crystal & space group & system & method & volume [Å³ per atom] & measured \\
\hline
tetragonal intermetallic Re$_2$Al & I4/mmm & - & AM05 & 14.0 & - \\
monoclinic SnSi$_3$CGe$_3$ & Cm & +2.4% uniaxial strain along [001] & GFN1-xTB (tight binding) & 20.7 & - \\
cubic nickel diarsenide & - & - & DFT (PBE) & 16.2 & volume = 16.01 Å³/atom (diffraction) \\
Mg2FeV2O8 & Cmce & - & PBE+U & 11.7 & - \\